DFT results

- hafnium oxide (P4_2/nmc): LDA+SOC V/N 10.5 Å³/atom [measured: HfO2 (P21/c): volume 11.53 Å³/atom (diffraction)]
- WCu4Al (Cmmm): MS-PBEl V/N 12.7 Å³/atom
- hafnium germanate (Cmmm): rMS-RPBEl formation energy per atom -2.36 eV atom⁻¹
- CeZrPd2Sb2 (C2/m), +3% uniaxial strain along [11-20]: DFT-r2SCAN max. atomic spin moment ms 0.984 Bohr magnetons
- ordered Hf0.5Zr0.5O2 (I-4m2), biaxially strained by +1.5% in the (001) plane: DFT-r2SCAN lattice strain perpendicular to the (001) planes -1.778 %
- Hf3ZrTi2Au3Cu3 (Cmm2), +1.2% uniaxial strain along [001]: DFT-r2SCAN lowest optical-branch frequency at the BZ center (negative for an imaginary mode) 54.94 cm⁻¹
- Sc2PbTiO6 (R3): SOGGA calculated Eg (direct) 2.631 eV
- ZrMnCo3Cu (R3m): DFT-HSE06 DOS within ~0.4 eV of EF 0.399 states/eV per atom, spin polarization P close to the Fermi level -3.66 %, max. atomic spin moment ms 3.850 Bohr magnetons
- Au2PdSn (I-4m2): DFT-r2SCAN formation energy per atom -0.17 eV atom⁻¹
- MgScTi (P4/nmm): r2SCAN-L formation energy per atom 0.02 eV atom⁻¹
- ZrTiGe (P-62m): PET-OMat-S (machine-learned potential) formation energy per atom -0.75 eV atom⁻¹
- HfAs2O6F2 (P-3m1): HSE06+D3 (remark: doubtful: two programs disagree under rVV10) unit cell dimension c 6.097 Å
- ordered In0.5Ga0.25Al0.25As (R3m): rev-vdW-DF2 (remark: doubtful: it includes the strain energy of another functional's geometry) formation energy per atom -0.27 eV atom⁻¹
- NbWS4 (P2/m): r2SCAN+rVV10 (remark: without LO-TO splitting) highest optical phonon frequency at Γ 410 cm⁻¹
- Hf2SnN (R-3m): DFT-PBEsol formation energy per atom -1.09 eV atom⁻¹
- ZrPtS2Te2 (P3m1): rev-vdW-DF2 (remark: without LO-TO splitting) highest optical phonon frequency at Γ 299 cm⁻¹